Simulation summary

Crystal, Symmetry, Theory, Remark, Θ_CW [K], measured
ScTi5Ga6, C2/m, DFT (r2SCAN), -, 144, -
Cs2Co3CrF12, R-3m, DFT (r2SCAN), -, -66, -
Mn3Al, I4/mmm, DFT (r2SCAN), -, -811, -
NiRhO4, Cmmm, DFT (r2SCAN), -, 245, -
perovskite Mn2FeSbO6, -, DFT (r2SCAN), -, -356, "Curie-Weiss temperature -180 K (roughly, fitted between 300 and 500 K, from the magnetic susceptibility, on a polycrystal)"
Nb3Mn, Immm, DFT (r2SCAN), -, 66, -
VPd4Al, P4/mmm, DFT (r2SCAN), "With all its spins parallel, the crystal lies 53 meV per spin above this order in r2SCAN, which is far more than in the model. So its spins don't follow the model, and none of these values can be relied on", 63, -
CaMnNiP2, I-4m2, DFT (r2SCAN), -, 354, -